{"compound": "alpha-B", "space_group": "R-3m", "system": "at 10 GPa", "method": "PBE+D3", "volume [Å³ per atom]": 6.9, "observed": "B (R-3m) at ambient pressure: volume 7.32 Å³/atom (diffraction)"}
{"compound": "δ′-niobium nitride", "space_group": "P6₃/mmc, No. 194", "method": "SCAN", "density of states within about 0.2 eV of the Fermi level [states/eV per atom]": 0.187, "mean Fermi velocity [10⁵ m/s]": 4.412}
{"compound": "antifluorite Li2S", "space_group": "Fm-3m", "system": "+3% biaxial strain in the (110) plane", "method": "HSE06@PBE", "calculated smallest direct gap [eV]": 5.017}
{"compound": "rhombohedral Ba₂BiTaO₆", "method": "PBEsol", "lattice constant a [Å]": 6.075, "lattice constant c [Å]": 14.59, "density [g/cm³]": 8.126, "mean distance to the nearest neighbour [Å]": 2.165}
{"compound": "CdHgS2", "space_group": "P3m1", "method": "PET-OMAD-S (machine-learned potential)", "volume [Å³ per atom]": 25.0}
{"compound": "cesium silver bismuth bromide double perovskite", "system": "at 3 gigapascals", "method": "PBEsol", "lowest optical phonon at the zone centre (negative if imaginary) [cm⁻¹]": -28.02}
{"compound": "MgZnO2", "space_group": "P-6m2", "method": "HSE06@PBE", "calculated band gap [eV]": 3.00, "observed": "MgZnO2 (alloy, P63mc): band gap 4.5 eV (film)"}
{"compound": "NiMo", "space_group": "Pm-3m, No. 221", "method": "PBEsol", "density [g/cm³]": 9.923, "mean distance to the nearest neighbour [Å]": 2.562, "lattice constant a [Å]": 2.958, "mean distance from the Mo site to its 8 nearest neighbours [Å]": 2.562}